Computed values

crystal	symmetry	observed	functional	remark	result
CuInS2	R-3m	CuInS2 (chalcopyrite, I-42d): bulk modulus 71.1 GPa	DFT (PBE)	-	bulk modulus 58 GPa
Ba2N	R-3m	volume 35.03 Å³/atom (293 K, diffraction)	r2SCAN meta-GGA	-	volume 35.6 Å³ per atom
PtCuAl intermetallic	P3m1	-	EAM (force field)	doubtful: it relaxed to a cell whose proportions differ from the given one's by over 8%	lowest optical phonon at the zone centre (negative if imaginary) 79.58 cm⁻¹
AgAl intermetallic	I4<sub>1</sub>/amd	AgAl (R-3m): volume 17.18 Å³/atom (diffraction)	r2SCAN meta-GGA	-	volume 16.5 Å³ per atom